First-principles data

FeW4N70F in P1, no. 1 by r²SCAN+rVV10 -> calculated Eg 0.76 eV
thortveitite-type In2Si2O7, H interstitial by DFT-r2SCAN (remark: may include the filling of a band) -> binding energy for single-H insertion -1.61 eV
In3AsP2 in Cc, no. 9 by r²SCAN+rVV10 -> ΔHf -0.35 eV per atom
RuHfTe4 (1 0 1) surface in Pnma, no. 62 by r²SCAN+rVV10 -> surface energy per unit area 0.67 J/m²
AuScGe (1 1 1) surface in F-43m, no. 216 by DFT-r2SCAN (remark: may be polar) -> surface energy per unit area 1.42 J/m²
ZrMgLu2N4 in I4/mmm, no. 139 by DFT-r2SCAN -> net spin moment 0.00 μB/atom
Rb2GeTe3O12 in P-31m, no spin by r²SCAN+U -> V/N 16.3 Å³/atom
Al2V5C3 (0001) surface in R-3m, no. 166 by the study of adsorption in HSE06+D4 (starting from r²SCAN's structures) -> adsorption energy E_ads of CO calculated using HSE06 with the D4 dispersion correction -2.59 eV
Rh2LiO4 (0 0 1) surface in Pmn2_1, no. 31 by DFT-r2SCAN -> surface energy per unit area 1.26 J/m²
In3TaS4 in I-43m by DFT-r2SCAN -> calculated Eg 2.32 eV
GeSi2O6 in C2, no. 5 by DFT-HSE06 -> calculated Eg 6.79 eV
V2LiCS2 in P-3m1, no. 164 by DFT-r2SCAN -> bulk elastic modulus 114 GPa
cubic FeGe (1 1 0) surface by DFT-r2SCAN -> work function 4.84 eV
W2Ga2Cu3O12 in Pn-3, no. 201 by r²SCAN+U -> ΔHf -1.73 eV per atom
ordered W0.5Mo0.5S2 in Pnma, no. 62 by r²SCAN+rVV10 -> calculated Eg 1.07 eV; vs observed: W0.5Mo0.5S2 (alloy, P63/mmc): band gap 1.4 eV (photoluminescence at ambient conditions)
CdPt in P4/mmm, no. 123 by DFT-r2SCAN -> bulk elastic modulus 159 GPa
Ra2N (0001) surface in P-3m1, no. 164 by r²SCAN+D4 -> surface energy per unit area 0.30 J/m²
Ta7InTe2 in P4/mmm by r²SCAN+rVV10 -> bulk elastic modulus 86 GPa
ReIr4 in I4/m by DFT-r2SCAN -> net spin moment 0.00 μB/atom
Y12O12(CN2)4TeSe in P-3m1 by DFT-r2SCAN -> optical dielectric constant calculated with r2SCAN 4.36
Hf2ScMnN4 in P4/mmm, no. 123 by DFT-r2SCAN -> ΔHf -1.72 eV per atom
Zn24S23 in Pm, no. 6 by DFT-HSE06 -> calculated Eg 3.09 eV
Y2NiZn in Amm2, interstitial H by MS2 (remark: in a cell of 8 atoms) -> binding energy for single-H insertion 0.79 eV, volume change on inserting one H atom 1.3 Å3
PbIn2Ti3Hf4B6N2 in P3m1, no. 156 by DFT-r2SCAN -> flatness of the Wulff polyhedron 9.86, fraction of the Wulff shape covered by the predominant {hkl} family 84 %, ⟨γ⟩_Wulff 0.51 J/m²